DFT results

Task: estimate the DFT (PBEsol) result for clinoenstatite (magnesium metasilicate) (+1.6% biaxial strain in the (010) plane, other dimensions held) (remark: doubtful).
Answer: direction-averaged hole mass m_h (harmonic mean) 6.537 mₑ

Q: What does DFT (PBE) give for Ta (space group Im-3m)?
A: The volume per atom is 18.3 Å3/atom.
When Ta (Im-3m) is measured, the volume is 18.06 Å³/atom (diffraction).

Task: estimate the DFT (PBEsol) result for trigonal AlNO4 (space group P3_221).
Answer: calculated minimum direct energy gap 5.671 eV

Task: estimate the DFT-LDA result for monoclinic NiPt2CoSi4 (space group Pm).
Answer: electronic DOS in a window of about ±0.2 eV centered on the Fermi energy 0.271 states/eV per atom

Task: estimate the MACE-MPA-0 (machine-learned potential) result for cubic Al4AsP3 (space group P-43m) (+0.75% biaxial strain in the (111) plane).
Answer: energy relative to the unstrained structure 1.444 meV per atom and average in-plane stress (σ_xx + σ_yy)/2 (tensile > 0) 1.433 GPa

Q: What does DFT (PBE) give for tetragonal NiPt2Fe (space group P4/mmm) (at 3 GPa)?
A: The intraband plasma energy for polarisation parallel to the c axis is 5.688 eV, the direction-averaged ρλ is 8.281 10⁻¹⁶ Ω m², the basal-plane resistivity scaling figure of merit (ρ_0λ) is 7.960 10⁻¹⁶ Ω m² and the c-axis resistivity–mean free path product is 9.008 10⁻¹⁶ Ω m².

Q: What does DFT (PBEsol) give for LaCu2Ge2 (space group I4/mmm)?
A: The volume per atom is 17.6 Å3/atom.

Q: What does DFT (PBEsol) give for hexagonal Co3MnNb2 (space group P6_3/mmc)?
A: The calculated band gap is 0.00 eV.